Simulation summary

Calculations on Nb₃Ta₄ (P6/mmm, hexagonal) with MACE-MPA-0 (machine-learned potential) (remark: without LO-TO splitting) yield a highest zone-center phonon frequency of 286 cm-1.

Calculations on open-framework Si (Si24) (Cmcm, orthorhombic) (-1.6% strain applied along the [010] axis) with SevenNet-l3i5 (machine-learned potential) (remark: without LO-TO splitting) yield a highest zone-center phonon frequency of 461 cm-1. Experimentally, unstrained Si (diamond cubic, Fd-3m) has a highest zone-centre phonon of 520 cm⁻¹ (single crystal, micro-Raman).

Calculations on BN (P6̄m2, hexagonal) (-4.5% strain applied along the [11̄00] axis) with rev-vdW-DF2 (remark: without LO-TO splitting) yield a highest zone-center phonon frequency of 1466 cm-1. In the lab, unstrained BN (hexagonal, AA' stacking, P63/mmc) shows a highest zone-centre phonon of 1366 cm⁻¹ (Raman spectroscopy).

With DFT-HSE06, we obtain for scheelite LaNbO₄ (-3% strain applied along the [001] axis) a calculated band gap of 5.68 eV. As measured, LaNbO4 (C2/c) has an optical gap of 4.35 eV (from a fit that allows for excitons, at an unstated temperature, by diffuse reflectance, on a powder).

With SG4, we obtain for CsInS₂ (I4̄m2, tetragonal) (remark: doubtful) a hole mass (harmonic mean over directions) of 1.256 m_e.

With DFT-r2SCAN, we obtain for CoRhTa (C2/m, monoclinic) (-1.5% biaxial strain parallel to (001)) a lattice constant a of 8.096 Å, a lattice constant b of 3.806 Å, a lattice constant c of 5.397 Å, a density of 14.03 g/cm³, a mean distance to the nearest neighbour of 2.544 Å and a shortest distance from Rh to its first shell of neighbours of 2.619 Å.

With PET-OMAD-S (machine-learned potential), we obtain for Hf₂Pt₂SbTl (I4̄2d, tetragonal) a shear modulus (Hill average) of 62.47 GPa, a Young's modulus (Hill average) of 163.8 GPa, an elastic constant C11 of 213.9 GPa, an elastic constant C12 of 110.7 GPa, an elastic constant C13 of 109.2 GPa and an elastic constant C33 of 216.0 GPa.

With DFT-PBEsol, we obtain for AsGaIn₃PSb₂ (Cm, monoclinic) (-1.5% biaxial strain parallel to (001)) a volume of 28.5 Å³/atom.